Calculated properties

tetragonal VTi₃C₂N₂ (P4mm) | MS1 (remark: doubtful: it includes the strain energy of another functional's geometry) | enthalpy of formation: -1.22 eV per atom
tetragonal Sn₂Ru (I4/mcm), (110) plane strained biaxially by +1% | HSE06 | calculated E_gap: 0.00 eV
In6AsPS4 (C2/m) | PBEsol | mean atomic volume: 21.5 Å³/atom
trigonal Mo₃S₅Se (P3m1) | HSE06+D3(BJ) | enthalpy of formation: -1.02 eV per atom
trigonal In₂CF₂ (P3̄m1) | PBEsol | lowest optical phonon frequency at Γ (imaginary shown as negative): 112.3 1/cm
body-centered cubic molybdenum, -1.5% uniaxial deformation along [001] | LAK | density of electronic states g(E) within roughly 0.2 eV on either side of the Fermi level: 0.543 states/eV per atom | average Fermi velocity: 8.203 10⁵ m/s | ħω_p (directional average): 8.164 eV | unscreened plasma energy in the basal plane: 8.129 eV | Drude plasma frequency for light polarized along c: 8.233 eV | orientation-averaged ρλ product: 6.825 10⁻¹⁶ Ω m²; vs expt.: Mo (Im-3m): product of resistivity and mean free path = 6.2 10⁻¹⁶ Ω m² (film, 295 K, by Fuchs' model, Fuchs-Sondheimer fit of resistivity against thickness); unstrained Mo (Im-3m): plasma energy = 7.46 eV (Drude fit by eye to infrared optical constants), plasma energy = 5.78 eV (from infrared Drude fit, optical), plasma energy = 7.2 eV (295 K, Drude fit)
monoclinic Na₄H₂ClBr (P2/m), at a pressure of 6 GPa | r²SCAN | mean atomic volume: 16.3 Å³/atom
orthorhombic ZnAg₂Mg₃ (Cmmm) | PBEsol | lowest optical phonon frequency at Γ (imaginary shown as negative): 12.18 1/cm | λ: 0.332 | electron MFP at 300 K: 17.65 nm
monoclinic C₆Br₄O₆Ru₂ (C2/m), at a pressure of 0.5 GPa | r2SCAN+D3(BJ) (remark: without LO-TO splitting) | ω_max(Γ): 2179 1/cm
tetragonal WGeSi (P4/mmm) | vdW-DF2 | calculated E_gap: 0.00 eV
trigonal ZnH₂CdO₂Cl₂ (P3m1) | MACE-MPA-0+D3(BJ) (machine-learned potential) | enthalpy of formation: -1.30 eV per atom
Pb6HgSe3Te4 (R3m) | HISS | calculated smallest valence-to-conduction band gap at the same k-point: 1.316 eV | directional harmonic mean hole mass ⟨1/m_h*⟩⁻¹: 0.243 m0
rhombohedral ZnPtSr₂ (R3m) | r²SCAN | mean atomic volume: 33.2 Å³/atom
triclinic PbB₂ZrSO₅ (P1) | AM05 (remark: doubtful: it includes the strain energy of another functional's geometry) | PbB₂ZrO₆–PbB₂ZrS₆ mixing energy (R3̄ endmembers as reference): 0.255 meV atom⁻¹
PbGe3Si2N8 (R-3m) | PBEsol (remark: without LO-TO splitting) | ω_max(Γ): 813 1/cm
NiSn2 (R-3m), on the lattice of AuSn2 | r²SCAN | density of electronic states g(E) within roughly 0.2 eV on either side of the Fermi level: 0.510 states/eV per atom